Calculated properties

CuGa3P2S2 (P-4m2) by HSE06 → calculated band gap 1.85 eV
ordered Cd0.8Zn0.2S0.2Te0.8 (R3m) by Stillinger-Weber (force field) → K0 48 GPa
ordered Sr1.75Ca0.25As (R3m) by HISS → volume per atom 44.6 A^3/atom
Cu5Sn (C2) by PBEsol → volume per atom 13.0 A^3/atom
AgCd (R-3m) by r2SCAN → crystallographic density Dx 9.711 g/cm3, avg. NN distance rNN 2.957 Å, lattice parameter a 3.017 Å, mean bond length between the Cd site and its 12 nearest neighbours 2.987 Å
BeCd5S4Se2 (Pmm2) by HSE06 → calculated Eg (direct) 2.086 eV
Nb3Au (Pm-3n), +1.5% biaxial strain in the (111) plane by r2SCAN+SOC → volume per atom 17.9 A^3/atom; vs experiment: unstrained Nb3Au (Pm-3n): volume = 17.56 Å³/atom (diffraction)
CuIr (P4/nmm) by PBEsol → K0 246 GPa